{"formula": "ordered ZnSe0.75S0.25", "sg": "I-42m", "xc": "HSE06", "total magnetic moment per atom [Bohr magnetons per atom]": 0.0}
{"formula": "hexagonal Gd2O2S", "sg": "P-3m1", "xc": "HSE06", "computed Eg^dir [eV]": 4.31, "experimental value": "optical gap 4.6 eV (roughly, at an unstated temperature)"}
{"formula": "AgNbO3", "sg": "R3c", "xc": "r²SCAN", "self-trapped hole (STH) binding energy [eV]": 0.57, "position of the hole polaron level relative to the valence band edge [eV]": 1.54}
{"formula": "Nb8Rh", "sg": "R-3", "xc": "r²SCAN", "mass per unit volume [g cm⁻³]": 8.95, "signed distance to the hull of all other phases (positive above) [meV atom⁻¹]": 22, "cohesive energy of the solid [eV atom⁻¹]": 6.46, "Fermi-level density of states [per eV per atom]": 0.84}
{"formula": "Hf3Ta2Al3", "sg": "P63/mcm", "case": "NSP calculation", "xc": "r²SCAN", "volume [Å³/atom]": 19}
{"formula": "CsTl5Bi2", "sg": "Immm", "case": "(001) face", "xc": "r²SCAN", "remark": "on (001), C next to Cs and Tl, H to Tl", "kinetic barrier to dissociation of surface-bound CH4 with the r2SCAN meta-GGA [eV]": 2.71, "CH4 dissociation barrier starting from the gas-phase molecule at the r2SCAN level [eV]": 2.629, "r2SCAN dissociative adsorption energy of CH4 (adjacent fragments) [eV]": 2.05, "transition-state energy ETS for dissociative adsorption of CH4 (r²SCAN) [eV]": 2.63}
{"formula": "YTa3N6", "sg": "P21/m", "xc": "GGA-PBEsol", "ΔHf [eV atom⁻¹]": -1.3}
{"formula": "Nd2Hf2O7", "sg": "Fd-3m", "xc": "r²SCAN", "remark": "4f levels left out", "computed energy band gap [eV]": 4.5, "experimental value": "band gap 5.0 eV (single crystal, ultraviolet absorption)"}
{"formula": "Li3Al2CrO6", "sg": "C2/m", "case": "(131) surface", "xc": "r²SCAN", "H2O adsorption energy at a metal or metalloid cation site [eV]": -0.88, "CO adsorption energy at a metal or metalloid cation site [eV]": -0.73, "CO adsorption energy minus H2O adsorption energy on a metal/metalloid cation [eV]": 0.15}
{"formula": "K3Cu2Br6", "sg": "I4/mmm", "xc": "r²SCAN", "bulk modulus [GPa]": 24}
{"formula": "TaMo3B2C2", "sg": "Amm2", "case": "neutral C vacancy", "xc": "r²SCAN", "total magnetic moment difference (cell with one vacancy minus perfect cell) [μB]": 0.00}
{"formula": "In2Si2O7", "sg": "C2/m", "xc": "B3LYP", "computed Eg^dir [eV]": 4.89, "mass per unit volume [g cm⁻³]": 4.90, "signed distance to the hull of all other phases (positive above) [meV atom⁻¹]": -1, "experimental value": "density 5112 kg/m³"}
{"formula": "W7Mo24Zn", "sg": "Fm-3m", "case": "(211) face", "xc": "r²SCAN", "surface energy per unit area [J m⁻²]": 3.2}
{"formula": "La2Pt3Si", "sg": "Pmm2", "xc": "r²SCAN", "mass per unit volume [g cm⁻³]": 11.01, "signed distance to the hull of all other phases (positive above) [meV atom⁻¹]": 39, "cohesive energy of the solid [eV atom⁻¹]": 6.14, "Fermi-level density of states [per eV per atom]": 0.53}
{"formula": "AgCuCdSiS4", "sg": "I-4", "case": "(103) face", "xc": "r²SCAN", "surface energy per unit area [J m⁻²]": 0.5}
{"formula": "ZrNCl", "sg": "R-3m", "xc": "optB86b-vdW", "total magnetic moment per atom [Bohr magnetons per atom]": 0.0}
{"formula": "Ag2Nb4O11", "sg": "Cc", "case": "(100) face", "xc": "band alignment (HSE06, as a correction to r2SCAN)", "remark": "from the mean of two faces 0.9 eV apart", "HSE06 CBO vs. InP [eV]": -0.62, "HSE06 hole injection barrier from InP [eV]": 3.02, "limiting energy barrier from InP at the lowest-energy facet with the HSE06 hybrid functional [eV]": -0.62}
{"formula": "TlAgZn2S4", "sg": "I-42m", "case": "(101) face", "xc": "r²SCAN", "surface energy per unit area [J m⁻²]": 0.5}
{"formula": "Lu16Zr15SiO56", "sg": "Cm", "xc": "HSE06", "computed Eg^SOC [eV]": 5.82}
{"formula": "Zr4AlC2", "sg": "Cmcm", "case": "interstitial O", "xc": "r²SCAN", "binding energy Eb of one inserted O atom [eV]": 4.59, "relaxation volume of one O interstitial [Å3]": 7.6, "net spin moment change of the simulation cell after inserting one oxygen atom [μB]": 0.00}
{"formula": "Pd5Sn", "sg": "Cmme", "case": "(023) face", "xc": "RPBE", "vacuum work function [eV]": 4.8}
{"formula": "LiScO2", "sg": "I41/amd", "xc": "r2SCAN+rVV10", "total magnetic moment per atom [Bohr magnetons per atom]": 0.0}
{"formula": "FeNiAs4", "sg": "P2/m", "case": "(110) surface", "xc": "r²SCAN", "r2SCAN E_ads(NH3, molecular) [eV]": -0.78}
{"formula": "LaTaO4", "sg": "C2/c", "xc": "r²SCAN", "mass per unit volume [g cm⁻³]": 7.69, "signed distance to the hull of all other phases (positive above) [meV atom⁻¹]": -50, "cohesive energy of the solid [eV atom⁻¹]": 7.39}
{"formula": "Co17Ni12", "sg": "I-43m", "case": "(110) surface", "xc": "r²SCAN", "vacuum work function [eV]": 4.7}
{"formula": "Cs2CdI4", "sg": "Pnma", "xc": "r²SCAN", "mass per unit volume [g cm⁻³]": 4.11, "signed distance to the hull of all other phases (positive above) [meV atom⁻¹]": 6, "cohesive energy of the solid [eV atom⁻¹]": 2.43}
{"formula": "pyrite-type ZnSe2", "sg": "Pa-3", "case": "start: HSE06", "xc": "G0W0 from HSE06 (with r2SCAN's spin-orbit coupling added)", "smallest direct quasiparticle gap from G0W0 on top of HSE06, including SOC [eV]": 2.25, "difference between the lowest direct and fundamental band gaps (E_dir − Eg) from G₀W₀ on top of HSE06, including SOC [eV]": 0.33}
{"formula": "BaAg3Ga2", "sg": "Cmcm", "xc": "r²SCAN", "ΔHf [eV atom⁻¹]": -0.3}
{"formula": "CdAlSbTe", "sg": "Pmn21", "case": "(010) face", "xc": "DD-RSH-CAM, as a correction to r2SCAN+rVV10", "depth of the valence band maximum below the vacuum level from DD-RSH-CAM [eV]": 5.22, "EA (DD-RSH-CAM) [eV]": 2.93}
{"formula": "Ba2Ni3", "sg": "P-3m1", "xc": "r2SCAN+rVV10", "mass per unit volume [g cm⁻³]": 5.50, "signed distance to the hull of all other phases (positive above) [meV atom⁻¹]": 0, "cohesive energy of the solid [eV atom⁻¹]": 3.84, "Fermi-level density of states [per eV per atom]": 0.75}
{"formula": "CaZn2(PO4)2", "sg": "P-1", "xc": "r2SCAN+U ΔSCF, scaled to measurement", "estimated E_abs (Ce³⁺, lowest 4f→5d) [eV]": 3.91}
{"formula": "FeB2O4", "sg": "Pbcn", "xc": "HSE06", "computed energy band gap [eV]": 3.7}